Q: What does PET-OMat-S (machine-learned potential) give for ordered NbW0.5Mo0.5 (P2/m) (-2.4% biaxial strain parallel to (100))?
A: The cell volume per atom is 17 Å3/atom.

Task: estimate the DFT (PBEsol) result for Ta2YLaO8 (P2) (+1.6% axial strain in the [001] direction).
Answer: cell volume per atom 13 Å3/atom

Q: What does DFT-LDA give for SnZnO2 (P4mm)?
A: The cell volume per atom is 16 Å3/atom.

Task: estimate the GFN1-xTB (tight binding) result for GaB5N3P3 (Amm2) (under 0.5 GPa).
Answer: cell volume per atom 14 Å3/atom

Q: What does PBE+D3(BJ) give for WNbTe4 (Pmn2_1)?
A: The cell volume per atom is 25 Å3/atom.

Q: What does DFT (PBEsol) give for CdHgZn2Se4 (P3m1)?
A: The cell volume per atom is 25 Å3/atom.

Task: estimate the MACE-MPA-0 (machine-learned potential) result for ordered Ga0.5Al0.5P (P-4m2).
Answer: cell volume per atom 21 Å3/atom

Q: What does PET-OMAD-S (machine-learned potential) give for Nb2WV2C5 (R-3m) (+1% biaxial strain parallel to (0001))?
A: The cell volume per atom is 10 Å3/atom.

Q: What does PBE+D3 give for ZnTe (P6422)?
A: The cell volume per atom is 25 Å3/atom.
As measured, ZnTe (F-43m) has a volume of 28.22 Å³/atom (diffraction).

Task: estimate the PBEsol+D3 result for GaIn3PSb3 (Pmm2) (+1.5% biaxial strain parallel to (001)).
Answer: cell volume per atom 31 Å3/atom

Task: estimate the DFT (PBEsol) result for orthorhombic CsPbBr3 (Pnma) (+2% uniaxial strain along [100]).
Answer: cell volume per atom 37 Å3/atom
As measured, unstrained CsPbBr3 (Pnma) has a volume of 39.66 Å³/atom (293 K, diffraction).

Task: estimate the DFT (PBE) result for GeS2 (Pa-3).
Answer: cell volume per atom 18 Å3/atom
In experiments on GeS2 (I-42d), the volume is 22.88 Å³/atom (diffraction).

Q: What does SevenNet-0+D3(BJ) (machine-learned potential) give for ordered Ga0.25Al0.75N (C2/m) (+2% biaxial strain parallel to (001))?
A: The cell volume per atom is 10 Å3/atom.

Task: estimate the PET-OMat-S (machine-learned potential) result for Pb2AlZr (Pmma).
Answer: cell volume per atom 25 Å3/atom

Q: What does MACE-MPA-0 (machine-learned potential) give for HfZr2SiO8 (Pmm2)?
A: The cell volume per atom is 11 Å3/atom.

Q: What does rVV10 give for SnCa2GeF8 (P4mm) (under 2 GPa)?
A: The cell volume per atom is 14 Å3/atom.

Task: estimate the DFT (PBE) result for Y2AlBN4 (Cm) (at 2.5 GPa).
Answer: cell volume per atom 13 Å3/atom

Q: What does DFT (PBEsol) give for Cd2SSe (P-4m2)?
A: The cell volume per atom is 26 Å3/atom.

Task: estimate the LDA+U result for AlCuCl4 (Cmmm) (under 6 GPa).
Answer: cell volume per atom 17 Å3/atom
Measurements on AlCuCl4 (Pna21) at ambient pressure find a volume of 25.06 Å³/atom (293 K, diffraction).

Task: estimate the SevenNet-l3i5 (machine-learned potential) result for VHfSe4 (Pc) (+1.5% biaxial strain parallel to (001)).
Answer: cell volume per atom 23 Å3/atom

Q: What does WC give for PdPtTi2Si4 (Pm)?
A: The cell volume per atom is 15 Å3/atom.

Q: What does PET-OMAD-S+D3(BJ) (machine-learned potential) give for Li2CuCl3 (P-3m1) (at 6 GPa)?
A: The cell volume per atom is 14 Å3/atom.

Q: What does rev-vdW-DF2 give for ordered Sn0.2Ge0.1Si0.7 (R3m) (+1.5% biaxial strain parallel to (0001))?
A: The cell volume per atom is 24 Å3/atom.

Q: What does MACE-MPA-0 (machine-learned potential) give for Ta2NbV2C5 (Immm)?
A: The cell volume per atom is 10 Å3/atom.

Q: What does DFT (PBEsol) give for GaInScN3 (P3m1)?
A: The cell volume per atom is 11 Å3/atom.

Task: estimate the DFT (r2SCAN) result for ordered PbS0.5Se0.5 (P4/nmm) (+1.5% biaxial strain parallel to (001)).
Answer: cell volume per atom 29 Å3/atom

Q: What does PW91 give for CuRh (P-6m2)?
A: The cell volume per atom is 13 Å3/atom.

Q: What does DFT (PBEsol) give for AgAuNi2 (P2/m)?
A: The cell volume per atom is 14 Å3/atom.

Q: What does DFT (PBE) give for SmCo9Si4 (I4/mcm)?
A: The cell volume per atom is 12 Å3/atom.
Experiment gives SmCo9Si4 (I4/mcm) a volume of 12.45 Å³/atom (diffraction).

Q: What does DFT (PBE) give for LaZrNO2 (Pmma)?
A: The cell volume per atom is 15 Å3/atom.

Q: What does GFN1-xTB (tight binding) give for ordered Sn0.2Si0.8 (R3m)?
A: The cell volume per atom is 24 Å3/atom.

Q: What does DFT (PBEsol) give for ordered Si0.25Ge0.75O2 (C2) (+1% axial strain in the [010] direction)?
A: The cell volume per atom is 15 Å3/atom.